Mn2FeCo9 (space group P4/mmm) by SevenNet-0 (machine-learned potential) -> average volume per atom 10.8 Å³/atom
AlSc4YN6 (space group Pm, No. 6) by DFT-PBEsol -> average volume per atom 11.3 Å³/atom
Ba3SiO (space group Pm-3m, No. 221) by DFT-r2SCAN -> average volume per atom 31.5 Å³/atom
V4HfC3 (space group P63/mmc, No. 194), external pressure of 7.5 GPa by PET-MAD-S 1.6 (machine-learned potential) -> average volume per atom 10.8 Å³/atom
GaAs (gallium(III) arsenide) by r2SCAN+rVV10 -> average volume per atom 22.5 Å³/atom [experimental value: volume = 22.59 Å³/atom (diffraction)]
Sn4AuIn4Cu (space group C2, No. 5), +1.5% biaxial strain parallel to (001) by DFT-PBEsol -> average volume per atom 24.0 Å³/atom
In4BP3As2 (space group R3m, No. 160) by DFT-PBE -> average volume per atom 25.0 Å³/atom
Hf2WNbO8 (space group Cmmm) by PET-OMat-S (machine-learned potential) -> average volume per atom 12.7 Å³/atom